Computed values

## tetragonal SiS2 in I-42d
r2SCAN results
volume: 22.4 Å³ per atom
experiment: volume = 21.34 Å³/atom (diffraction)

## AlSbO3 in R-3
r2SCAN+rVV10 results
volume: 13.9 Å³ per atom

## Pb3GeTe4 in #221
r2SCAN+rVV10 results
volume: 32.5 Å³ per atom

## RhCoCa3O6 in #167
HSE06 results
volume: 11.8 Å³ per atom

## ThAl3 in P63/mmc
r2SCAN results
volume: 21.2 Å³ per atom

## NiHo2Si in #38
r2SCAN results
volume: 20.7 Å³ per atom

## K2LiMnH6 in P-3m1
r2SCAN results
volume: 13.4 Å³ per atom

## Pt5AlSb in P4/mmm
r2SCAN results
volume: 16.4 Å³ per atom

## CsDy2Ag3Te5 in Cmcm
r2SCAN+rVV10 results
volume: 30.8 Å³ per atom
experiment: volume = 30.92 Å³/atom (293 K, diffraction)

## rubidium niobate (RbNbO3) in #160, non-spin-polarized
r2SCAN results
volume: 13.7 Å³ per atom
experiment: RbNbO3 (P-1): volume = 17.24 Å³/atom (diffraction)

## Co2K3F7 in #139
r2SCAN results
volume: 14.5 Å³ per atom

## Cr2Nb2C3 in #12
PBEsol results
volume: 10.7 Å³ per atom

## GaSe2 in #14
r2SCAN+rVV10 results
volume: 27.4 Å³ per atom

## yttrium oxytelluride (Y2O2Te) in #164
r2SCAN results
volume: 19.0 Å³ per atom

## Cd3Te2S in #44
r2SCAN+rVV10 results
volume: 31.1 Å³ per atom

## ZnGdGe in #194
r2SCAN results
volume: 20.6 Å³ per atom